DFT results

Task: estimate the PBEsol result for NiAs-type CrSb (P63/mmc) (spins alternating (0001) planes).
Answer: atomic volume 19 Å³ per atom
Experiment gives CrSb (P63/mmc) a volume of 19.88 Å³/atom (diffraction).

Q: What does MACE-MPA-0 (machine-learned potential) give for Al5 Rh1 (Amm2)?
A: The atomic volume is 15 Å³ per atom.

Q: What does vdW-DF-cx give for CuPt-ordered In0.5Ga0.5As (R3m) (+1% strain applied along the [0001] axis)?
A: The atomic volume is 27 Å³ per atom.

Task: estimate the SevenNet-l3i5 (machine-learned potential) result for Hf1 Si8 Ta1 Ti6 (Pmm2).
Answer: atomic volume 15 Å³ per atom

Task: estimate the PET-OMat-S (machine-learned potential) result for Gd1 Ge2 Ru2 (I4/mmm).
Answer: atomic volume 18 Å³ per atom

Q: What does PBE+D3(BJ) give for ordered Mg0.5Zn0.5O (R-3m)?
A: The atomic volume is 10 Å³ per atom.

Q: What does PBEsol give for Cr1 Hf3 N4 (Pm-3m)?
A: The atomic volume is 11 Å³ per atom.

Q: What does SevenNet-l3i5 (machine-learned potential) give for HfSiO4 (P-4m2)?
A: The atomic volume is 10 Å³ per atom.
As measured, HfSiO4 (I41/amd) has a volume of 10.73 Å³/atom (diffraction).